| crystal | space group | system | theory | result | measured |
|---|---|---|---|---|---|
| AsP (11-20) surface | R3m, #160 | 16.3 Å film | DFT-PBEsol | WF 4.9 eV | - |
| In4Ga4Se3STe4 | - | 2D sheet | DFT (LDA) | calculated bandgap energy 1.4 eV | - |
| Ru2Ni | P-3m1 | (11-20) surface, 3.9 Å film | DFT-PBE | density of states N(E) averaged over approximately E_F ± 0.2 eV 1.368 states/eV per atom | - |
| MoSi3C4 (11-20) surface | P3m1, #156 | 4.6 Å film | DFT-PBEsol | surface formation energy 2.5 J/m2 | - |
| MgS | - | thin (001)-oriented layer, about 10 Å thick | DFT-PBE | calculated bandgap energy 2.9 eV | - |
| monoclinic InGaO3 (100) surface | - | 12.7 Å film | TPSS | ionization potential 6.7 eV | - |
| CdSiCTe | R3m, #160 | aluminum substituting for cadmium (Al_Cd), 1 in 7 | DFT-PBEsol | density of states N(E) averaged over approximately E_F ± 0.4 eV 0.196 states/eV per atom | - |
| CsCaH3 | R-3m, #166 | neutral cesium-site vacancy (V_Cs), under -1% of biaxial strain in the (111) plane (on the ordered crystal's own axes), 45-atom cell | revTPSS | calculated maximum gap around the Fermi energy 3.523 eV; calculated E_LUMO − E_HOMO 0.000 eV | - |
| w-InN | - | - | DFT-PBEsol | average volume per atom 15 Å³ per atom | volume = 15.39 Å³/atom (diffraction) |
| HfTaB2 | P4/mmm | (110) surface, 9.3 Å film | DFT-PBEsol | WF 5.0 eV | - |
| Ca2OsH6 (111) surface | Fm-3m, #225 | 16.5 Å film | PBE0@PBE | ionization potential 5.1 eV | - |
| MnP-type WP (100) surface | Pnma, #62 | 11.5 Å film | PBE+rVV10L | WF 5.0 eV | - |